Computed values

PBE+D3(BJ) run on hexagonal MoS8W3 (P-6m2, No. 187) finished: softest optical mode frequency at q = 0 (negative if unstable) = 20.45 cm^-1
PET-OMat-S (machine-learned potential) run on tetragonal LaO6Ti2Y (P4/mmm, No. 123) finished: volume per atom = 12.1 Å^3/atom
DFT-PBEsol run on cubic Cs2F6Si (Fm-3m, No. 225) (remark: without LO-TO splitting) finished: highest phonon wavenumber at q = 0 (without LO–TO splitting) = 708 cm^-1; vs expt.: highest zone-centre phonon 723 cm⁻¹ (powder, infrared absorption in Nujol mull)
DFT-PBEsol run on trigonal Hg4SSe3 (P3m1, No. 156), at the lattice parameters of Cd4SSe3 finished: calculated electronic band gap = 0.00 eV
HSE06@PBE run on Si2GeO6 (C222), +2.4% biaxial strain in the (100) plane finished: calculated electronic band gap = 6.07 eV
DFT-PBE run on ScTaO4 (P-4m2) finished: formation energy per atom = -3.04 eV atom⁻¹
PET-OMat-S (machine-learned potential) run on orthorhombic O5TaV (Pmn21, No. 31), under biaxial strain of +3% in the (100) plane, other dimensions fixed finished: E(ε) − E(0) = 21.00 meV atom⁻¹, mean in-plane stress (negative in compression) = 7.464 GPa
DFT-PBE run on rhombohedral CuGeMg2O4 (R3m, No. 160) finished: volume per atom = 10.6 Å^3/atom
DFT-PBE run on cubic Al2Mo (Fm-3m, No. 225) (remark: doubtful) finished: largest local spin magnetic moment μ_spin = 1.113 μ_B
MACE-MPA-0 (machine-learned potential) run on orthorhombic NbPt2Sc (Amm2, No. 38) finished: softest optical mode frequency at q = 0 (negative if unstable) = 71.18 cm^-1
PET-OMat-S (machine-learned potential) run on cubic Li3NbS4 (P-43m, No. 215) finished: softest optical mode frequency at q = 0 (negative if unstable) = 95.46 cm^-1
DFT (LDA) run on trigonal CsF6KSn (P3m1, No. 156) finished: electron band mass = 0.64 m0
DFT (LDA) run on NiAg (P4/mmm) finished: net spin moment = 0.09 μB/atom
DFT-PBEsol run on cassiterite (O2Sn), (001)-plane biaxial strain: +2% finished: E(ε) − E(0) = 8.032 meV atom⁻¹, mean in-plane stress (negative in compression) = 5.352 GPa
DFT-PBE run on rhombohedral AlP (R-3m, No. 166) finished: density ρ = 2.244 g cm⁻³, mean nearest-neighbor separation = 2.320 angstrom, a = 3.881 angstrom, lattice parameter c = 19.73 angstrom, ⟨dNN⟩ (Al site, 4-fold coordination) = 2.453 angstrom; vs expt.: AlP (zincblende, F-43m): density 2.42 g/cm³ (298 K)
SevenNet-0 (machine-learned potential) run on monoclinic O6Pb2SnZr (Cm, No. 8) finished: softest optical mode frequency at q = 0 (negative if unstable) = -67.86 cm^-1
DFT-r2SCAN run on trigonal MnSb2Si (P3m1, No. 156), (0001)-plane biaxial strain: +1.5% finished: net spin moment = 0.97 μB/atom
DFT (LDA) run on TaAs (I41md) finished: volume per atom = 16.7 Å^3/atom
DFT (LDA) run on cubic ClCsO4 (F-43m, No. 216), +1% axial strain along [110] at fixed cross-section finished: electron band mass = 0.57 m0
SevenNet-0+D3(BJ) (machine-learned potential) run on NaBeSb (P63/mmc), -0.8% biaxial strain in the (0001) plane (remark: without LO-TO splitting) finished: highest phonon wavenumber at q = 0 (without LO–TO splitting) = 404 cm^-1
DFT-PBEsol run on trigonal Mo2ReS8Ti (P3m1, No. 156) finished: net spin moment = 0.03 μB/atom
MACE-MPA-0 (machine-learned potential) run on ZrTiO4 (F-43m) finished: volume per atom = 28.1 Å^3/atom
DFT-PBEsol run on orthorhombic Fe4Mn (Fmmm, No. 69) finished: a = 2.772 angstrom, lattice parameter b = 3.925 angstrom, lattice parameter c = 19.81 angstrom, density ρ = 8.579 g cm⁻³, mean nearest-neighbor separation = 2.402 angstrom
DFT-r2SCAN run on monoclinic MgO2Zn (C2/m, No. 12), at 10 gigapascals finished: volume per atom = 9.0 Å^3/atom